According to DFT (r2SCAN), LaPdGaSi (space group Cmcm, No. 63) (remark: without LO-TO splitting) has a highest phonon wavenumber at q = 0 (without LO–TO splitting) of 307 cm⁻¹.

At the hybrid DFT (HSE06) level, Ru3CoNiAl5 (space group P4mm, No. 99) (under 4 GPa pressure) shows a volume per atom of 12.3 Å^3/atom.

At the hybrid DFT (HSE06) level, Na2ScTiO4 (space group P2/m, No. 10) (+0.8% biaxial strain parallel to (001)) shows a maximum spin magnetic moment on a single atom of 0.866 μ_B.

According to rVV10, C6H14N4O6 (space group P21/c, No. 14) (+3% biaxial strain parallel to (100)) (remark: doubtful) has a CBM effective mass of 6.55 m_0.

According to rMS-RPBEl, KAg2AsO4 (space group I222) has a volume per atom of 17.0 Å^3/atom. Experiment gives KAg2AsO4 (I-42m) a volume of 15.42 Å³/atom (293 K, diffraction).

According to hybrid DFT (HSE06), Cd4HgSe2Te3 (space group R3m, No. 160) ([11-20] axis strained uniaxially by +3.6%) has a length of lattice vector a of 4.513 angstrom, a lattice parameter c of 54.98 angstrom, a mass density of 5.971 g/cc, a nearest-neighbor distance averaged over all atoms of 2.739 angstrom, a minimum first-shell distance around Cd of 2.666 angstrom and a largest Cd–ligand distance in the first coordination shell of 2.847 angstrom.

According to DFT (r2SCAN), Ta5Ru (space group C2/m, No. 12) (-1% biaxial strain parallel to (001)) has a length of lattice vector a of 10.23 angstrom, a unit cell dimension b of 3.215 angstrom, a lattice parameter c of 6.558 angstrom, a mass density of 16.36 g/cc, a nearest-neighbor distance averaged over all atoms of 2.774 angstrom and a minimum first-shell distance around Ta of 2.763 angstrom.

According to WC, CdZrN2 (space group I41/amd) has a theoretical energy band gap of 0.56 eV.